Simulation summary

Compound  Symmetry  Case  Method  Result  measured
Sr$_{2}$NiH$_{2}$O$_{2}$  No. 139  -  r²SCAN linear response  magnon band width W$_{mag}$ (linear-response method) 552 meV; Curie-Weiss temperature from linear response -1032 K; spin-wave velocity (linear response) 209.6 km/s; molecular-field Néel point from a linear-response calculation 1191 K  -
NbCoZnAl$_{4}$  No. 123  non-spin-polarized  r2SCAN  bulk modulus K 136 GPa  -
N$_{2}$S$_{3}$O$_{5}$  No. 8  -  r²SCAN+D4  volume 16.4 Å³/atom  -
ZrN  No. 221  -  r2SCAN  density 7.73 g/cm3; cohesive energy per atom 6.26 eV atom⁻¹; density of states at the Fermi level 0.55 per eV per atom  ZrN (cubic, Fm-3m): cohesive energy = 7.51 eV per atom (atomization energy from thermochemical data at 298 K); ZrN (fcc, Fm-3m): density = 7.09 g/cm³
Se  C2/m  -  HSE06  calculated minimum direct energy gap 1.21 eV  Se (P3221): smallest direct gap = 1.95 eV (at an unstated temperature)
Ca$_{2}$Ge$_{2}$ICl$_{5}$  No. 164  -  HSE06  calculated band gap 0.55 eV  -
ScNbNi2Si2  Pmn21  -  r2SCAN  bulk modulus K 178 GPa  -
CeCoPa$_{2}$O$_{8}$  No. 134  -  r²SCAN+U  largest atomic magnetic moment 2.67 Bohr magnetons; saturation magnetization 0.00 T; min(E$_{non}$-FM) − E$_{FM}$ -1 meV per magnetic atom  -
Mn$_{2}$TiGa  No. 225  -  r2SCAN  density 6.63 g/cm3; cohesive energy per atom 3.77 eV atom⁻¹; density of states at the Fermi level 0.691 per eV per atom  -
Na$_{3}$AcO$_{3}$  No. 221  -  r2SCAN  formation energy from the elements -2.14 eV atom⁻¹  -
Rb2NaGdF6  I4/m  -  HSE06  calculated band gap 8.45 eV  -
AgThNSe  No. 129  -  HSEsol  calculated minimum direct energy gap 1.64 eV; density 9.35 g/cm3; E$_{hull}$ (compound itself excluded from the hull) -30 meV per atom  -
CsCuHfSe$_{3}$  No. 63  -  PBE  E$_{hull}$ (compound itself excluded from the hull) -54 meV per atom  -
LiCo$_{4}$GaSe$_{6}$  No. 173  -  r2SCAN  density 4.95 g/cm3; E$_{hull}$ (compound itself excluded from the hull) 21 meV per atom; cohesive energy per atom 3.74 eV atom⁻¹  -
MgFeCo  No. 74  -  PBE  formation energy from the elements 0.03 eV atom⁻¹  -
CuAlGeSe$_{4}$  No. 82  -  HSE06  calculated band gap 2.25 eV  CuAlGeSe4 (tetragonal): band gap = 2.34 eV
YOsBe  No. 129  non-spin-polarized  PBE  formation energy from the elements -0.18 eV atom⁻¹  -
CsZnAsSe$_{4}$  No. 82  -  r2SCAN  density 4.14 g/cm3; cohesive energy per atom 2.74 eV atom⁻¹  -
NaLi2YP2  P-3m1  -  PET-OMAD, Reuss's bound at 300 K (on a structure that the potential relaxed and DFT didn't)  MLIP-predicted bulk modulus (Reuss average) at room temperature 31 GPa  -
MoFe2Co2Be18  Fd-3m  -  r2SCAN  bulk modulus K 148 GPa  -
Ba$_{2}$CrF$_{6}$  No. 139  -  r²SCAN+U  density 5.24 g/cm3; E$_{hull}$ (compound itself excluded from the hull) 64 meV per atom  -
Li$_{2}$Cd$_{2}$Se$_{3}$  No. 137  -  r2SCAN  formation energy from the elements -1.01 eV atom⁻¹  -
Cs$_{4}$Pb$_{9}$  No. 107  -  PBE  density 6.16 g/cm3; E$_{hull}$ (compound itself excluded from the hull) 18 meV per atom; cohesive energy per atom 2.45 eV atom⁻¹  -
Gd$_{2}$Ir$_{3}$Si$_{5}$  No. 72  -  r2SCAN  volume 16.7 Å³/atom  -